DFT results

Crystal  Symmetry  Case  Method  Remark  Result  measured
InSbSeTe₂  -  2D slab, bilayer, one layer rotated by 180°, Te directly above Se  PBE+D3(BJ)  -  adhesion energy between the two layers 0.393 J/m2  -
SnGeSi6  P3m1  2 + 2 superlattice  r²SCAN+rVV10+SOC  -  atomic volume 21.9 Å3/atom  -
KTaO₃  Pm3̄m  -  PBE  -  atomic volume 13.1 Å3/atom  volume 12.69 Å³/atom (298 K, diffraction)
SnSb2Te4  -  sheet, two layers, parallel, Te over Te  rVV10  -  CBM depth below vacuum 4.49 eV  -
WFe₂Al  Fm3̄m  -  LDA  -  magnetic moment 0.20 μ_B/atom  -
PdAs₂  C2/c  -  PBE  doubtful: it includes the strain energy of another functional's geometry  ΔHf -0.27 eV atom⁻¹  -
PbHgTe₂  -  2D slab, parallel bilayer, Te-on-Hg stacking  LDA  -  CBM depth below vacuum 5.03 eV  -
CoNiGeSi  Pmm2  -  r²SCAN  -  ΔHf -0.17 eV atom⁻¹  -
ordered Pt₃Sb₀.₅As₀.₅  P4/nmm  2/2 SL  PET-OMat-S (machine-learned potential)  -  ΔHf -0.11 eV atom⁻¹  -
CdHgZn₂S₂Se₂  P3m1  2/2 SL  LDA  -  atomic volume 23.1 Å3/atom  -
SnZnSe₂  -  2D slab, parallel bilayer, Se-on-Zn stacking  LDA  doubtful  ionization potential 6.48 eV  -
GaSe  -  sheet, two layers, turned 180°, Se over Se  PBE+D3(BJ)  -  theoretical minimum direct band gap 1.728 eV  -
In2Te3  -  sheet, two layers, turned 180°, Te over Te  PBE+D3(BJ)  -  work function φ 5.30 eV  -
ordered Sn₀.₅Ge₀.₂₅Si₀.₂₅  P4̄m2  -  SCAN  doubtful: it includes the strain energy of another functional's geometry  ΔHf 0.12 eV atom⁻¹  -
L12 Ni₃Ge  -  -  PBE  -  ρ 9.011 g cm⁻³; mean nearest-neighbour (NN) spacing 2.530 Å; a-axis length 3.579 Å; mean interatomic distance between germanium and its 12 nearest neighbouring atoms 2.530 Å  a = 3.57 Å (ordered Cu3Au type)
CsSnClBr2  Pmmm  -  AM05  -  ΔHf -1.44 eV atom⁻¹  -
Fe₂Co₂NiPd  P3m1  1/1 SL  EAM (force field)  -  shear modulus (VRH average) 51.58 GPa; VRH Young's modulus 139.1 GPa; single-crystal elastic constant C11 248.3 GPa; single-crystal elastic constant C12 115.4 GPa; single-crystal elastic constant C13 92.51 GPa; single-crystal elastic constant C33 282.2 GPa  -
InSc₂AlO₆  R3  -  MACE-MPA-0 (machine-learned potential)  -  K0 174 GPa  -
Pd₄SnPbGe₂  Pm  1/1 SL  PBE  doubtful: it includes the strain energy of another functional's geometry  ΔHf -0.41 eV atom⁻¹  -
Cu₂AgIn  P4/mmm  -  PBE+D4  -  atomic volume 15.2 Å3/atom  -
Zr3Nb3Hg2  R-3  2 + 2 superlattice  SevenNet-0 (machine-learned potential)  -  shear modulus (VRH average) 18.57 GPa; VRH Young's modulus 52.75 GPa; Poisson's ratio (Hill) 0.420; polycrystalline longitudinal elastic wave velocity vl 3.725 km s⁻¹; speed of sound (shear waves, polycrystal) 1.384 km s⁻¹; θD from elastic constants 171.1 K  -
Ta₂Mo₂CN  P2/m  -  r²SCAN  -  ρ 12.34 g cm⁻³; mean nearest-neighbour (NN) spacing 2.133 Å; a-axis length 4.755 Å; lattice parameter b 3.070 Å; cell parameter along the c axis 5.344 Å; cell angle beta (conventional cell) 90.13 degrees  -
SrMgF4  P4/mmm  -  PBEsol+D3(BJ)  -  effective mass of electrons 0.51 m₀  -
ordered SnSe₀.₅S₀.₅  Pmc2₁  -  rev-vdW-DF2  -  atomic volume 26.1 Å3/atom  -
SnS₂  -  2D slab, parallel bilayer, S-on-Sn stacking  PBE+D3(BJ)  -  CBM depth below vacuum 5.38 eV  -
FePtNi₂  Pmm2  -  AM05  -  magnetic moment 1.17 μ_B/atom  -
Pb₄C₂SiGe  Pm  1/1 SL  PBEsol  -  atomic volume 24.2 Å3/atom  -
Al₃PAsSb  P3m1  -  HSE06  -  theoretical electronic band gap 1.12 eV  -
ordered AlSe₀.₅S₀.₅  -  2D slab, 2L, θ = 0°, Se-over-hollow registry  PBE+D3(BJ)  -  adhesion energy between the two layers 0.273 J/m2  -
TiS₂  -  2D slab, two monolayers in the same orientation, sulfur above sulfur  PBE+D3(BJ)  -  near-Fermi-level density of states (DOS, window half-width ≈ 0.2 eV) 0.142 states/eV per atom; adhesion energy between the two layers 0.339 J/m2  -
PtSSe  -  2D slab  LDA  doubtful  CBM depth below vacuum 4.76 eV  -
ordered Mo₀.₅W₀.₅Si₂  P4/mmm  1/1 SL  PBE  -  atomic volume 13.6 Å3/atom  -